First-principles data

Q: What does PET-OMAD-S (machine-learned potential) give for LaY2 (P-6m2)?
A: The atomic volume is 32.3 Å³ per atom.

Q: What does DFT (PBEsol) give for NaBiTi2O6 (R3) (+1.6% uniaxial strain along [0001])?
A: The atomic volume is 11.7 Å³ per atom.

Q: What does r2SCAN meta-GGA give for Ta2VC3 (Immm) (+2.4% biaxial strain in the (001) plane)?
A: The atomic volume is 10.9 Å³ per atom.

Q: What does DFT (PBE) give for Hf2Ag (Cmmm)?
A: The atomic volume is 20.5 Å³ per atom.

Task: estimate the MACE-MPA-0+D3(BJ) (machine-learned potential) result for InSbSe3 (R3m) (-1.5% biaxial strain in the (0001) plane).
Answer: atomic volume 25.1 Å³ per atom

Q: What does DFT (PBE) give for ZrRuN2 (R-3m) (-2% biaxial strain in the (0001) plane)?
A: The atomic volume is 10.4 Å³ per atom.

Task: estimate the DFT-LDA result for 4H-carborundum (+3% biaxial strain in the (0001) plane).
Answer: atomic volume 10.6 Å³ per atom
Experimentally, unstrained SiC (R3m) has a volume of 10.35 Å³/atom (diffraction).

Q: What does PBE+D3(BJ) give for ordered ZnSe0.5Te0.5 (Pmn21)?
A: The atomic volume is 25.7 Å³ per atom.